{"compound": "Au1 Gd3 O6", "space_group": "P-1", "method": "HSE06", "calculated band gap [eV]": 3.51}
{"compound": "ZnMoN2", "space_group": "P63mc", "method": "r2SCANh", "calculated band gap [eV]": 0.56}
{"compound": "Ba2 Pd1 Sn3", "space_group": "P6/mmm", "method": "r²SCAN", "calculated band gap [eV]": 0.00}
{"compound": "O4 Ti2 V1", "space_group": "P4₁22", "method": "r2SCAN+U", "calculated band gap [eV]": 1.15}
{"compound": "Sn1 Te4 Zr1", "space_group": "P2/m", "method": "HSE06", "calculated band gap [eV]": 0.00}
{"compound": "Al2 Ca3 O6", "space_group": "R-3m", "method": "HSE06", "calculated band gap [eV]": 4.70}
{"compound": "chalcopyrite BeSnAs₂", "method": "HSE06+D3", "calculated band gap [eV]": 1.26}
{"compound": "Ag2 Mg1 S1 Se3 Si1", "space_group": "Cm", "method": "DD-r2SCANH with spin-orbit coupling", "calculated band gap [eV]": 2.33}
{"compound": "As2 Li8 Te1", "space_group": "Immm", "method": "HSE06", "calculated band gap [eV]": 1.80}
{"compound": "Cs1 Er1 Te3 Zn1", "space_group": "Cmcm", "method": "HSE06", "remark": "4f levels left out", "calculated band gap [eV]": 2.08, "measured": "band gap 2.12 eV (approximate value)"}
{"compound": "anorpiment (As2S3)", "space_group": "P-1", "method": "r2SCAN+rVV10", "calculated band gap [eV]": 2.03, "measured": "As2S3 (amorphous): optical gap 2.4 eV (Tauc gap, bulk glass, approximate)"}
{"compound": "Hg2 Mg1 S3", "space_group": "Imm2", "method": "HSE06", "calculated band gap [eV]": 1.54}
{"compound": "Ga2 S1 Se1", "space_group": "P-3m1", "method": "HSE06", "calculated band gap [eV]": 2.14}
{"compound": "F1 Nb4 O5 Tl1", "space_group": "P4/mmm", "method": "r²SCAN", "calculated band gap [eV]": 0.00}
{"compound": "K3Cu3Nb2Se8", "space_group": "C2/c", "method": "HSE06", "calculated band gap [eV]": 2.42}
{"compound": "chalcopyrite AgGaSe2", "space_group": "I-42d", "method": "r2SCAN+rVV10", "calculated band gap [eV]": 0.81, "measured": "band gap 1.7 eV (optical absorption edge)"}
{"compound": "In2 S3 Se1 Zn1", "space_group": "P2/m", "method": "HSE06", "calculated band gap [eV]": 2.39}
{"compound": "Ge1 In2 Te1", "space_group": "I-42d", "method": "r²SCAN", "remark": "without spin-orbit coupling", "calculated band gap [eV]": 0.18}
{"compound": "Ag2 Hg1 Se2", "space_group": "P2₁/c", "method": "HSE06", "calculated band gap [eV]": 0.88}
{"compound": "BaTa4O6", "space_group": "P4/mmm", "method": "HSE06", "calculated band gap [eV]": 0.00}
{"compound": "Ba3Ta4O12", "space_group": "Im-3m", "method": "HSE06", "calculated band gap [eV]": 0.00}
{"compound": "Ag2CdGeSe3S", "space_group": "Cm", "method": "HSE06", "calculated band gap [eV]": 1.06}
{"compound": "Bi2 Mn1 Se4", "space_group": "C2/m", "method": "HSE06", "calculated band gap [eV]": 1.46}
{"compound": "Ba2 Bi1 Lu1 O6", "space_group": "R-3", "method": "r²SCAN", "calculated band gap [eV]": 2.28}